Computed values

compound, space group, system, theory, calculated E_gap [eV], measured
HgPb2Sn3Te6, "C2/m, No. 12", -, HSE12s+SOC, 0.00, -
Cd5S2Se3, R3m, +0.5% biaxial strain in the (0001) plane, DFT-HSE06, 1.54, -
SrCaO2, "P4/mmm, No. 123", -, WC, 3.26, -
V4Co4SiGe3, "P-43m, No. 215", at 8 gigapascals, evGW0@PBEsol, 1.00, -
potassium phosphide, "P63/mmc, No. 194", -, WC, 0.27, -
LaIn2Al2, "I4/mmm, No. 139", -, HISS, 0.00, -
PbLaNaSeTe2, "Cmcm, No. 63", -, CAM-B3LYP, 4.23, -
MgZnO2, "P-3m1, No. 164", at 10 gigapascals, DFT-r2SCAN, 2.86, Mg0.5Zn0.5O (alloy): band gap 4.5 eV (film)
Ti2CN4, "P-3m1, No. 164", lattice parameters set to Hf2CN4 values, DFT-HSE06, 1.64, -
LaZrNi2, "Amm2, No. 38", -, DFT-HSE06, 0.00, -
TiPt2S2Se4, "P3m1, No. 156", at 4 gigapascals, HISS, 0.00, -
NaYBi2O6, R3, on the lattice of NaScBi2O6, DD-RSH-CAM, 2.36, -
SrMgZnGa2, "I-4m2, No. 119", at 1 gigapascals, DFT-r2SCAN, 0.00, -
CaCu2In, Pmma, -, HSE12s, 0.00, -
yttrium oxide sulfide, "C2/c, No. 15", -, DFT-HSE06, 4.38, Y2O2S (P-3m1): band gap 4.6 eV
Ga3BN2P2, "P3m1, No. 156", -, DFT-HSE06, 0.00, -
In3Al3Sb2As4, P3m1, at 2 GPa, revM11, 5.12, -
SrMg2InGa, "Fmm2, No. 42", -, DFT-HSE06, 0.00, -
hcp zinc, "P63/mmc, No. 194", hexagonal close-packed starting structure, HISS, 0.00, "band gap 0 eV (a metal, no gap)"
HfNbSi2C4, "P3m1, No. 156", "-2.25% biaxial strain in (0001), no Poisson relaxation", PBEsol+SOC, 0.00, -
SrSc2S4, "I422, No. 97", -, r2SCAN+D3(BJ)-ATM, 2.07, -
BeCdSe2, "Cm, No. 8", at 1.5 gigapascals, mTASK, 3.27, -
TiIrSi2, "Pmc21, No. 26", -, DFT-HSE06, 0.00, -
TiCu2Al, Fm-3m, -, DFT-HSE06, 0.00, -
Ta2CrCo3, "R-3m, No. 166", -, vdW-DF2, 0.00, -
rock-salt strontia, "Fm-3m, No. 225", +1% axial strain along [110] at fixed cross-section, mBJ, 4.90, unstrained SrO (Fm-3m): band gap 5.8 eV
TaPt5, "C2/m, No. 12", -, vdW-DF3-opt1, 0.00, -
Ca2CO4, "Pnma, No. 62", -, r2SCAN+D3(BJ), 4.31, -
BaLa2SnO6, "R3, No. 146", [0001] axis strained uniaxially by -1.5%, DFT-HSE06, 4.78, -
Ba3O2Te, "P-3m1, No. 164", -, B1WC, 1.36, -
β-zirconium monosilicide, "Cmcm, No. 63", -, DFT-HSE06, 0.00, "ZrSi (phase not stated): band gap 0 eV (metallic, no gap)"
cubic perovskite strontium metasilicate, -, at 10 gigapascals, DD-r2SCANH, 6.96, -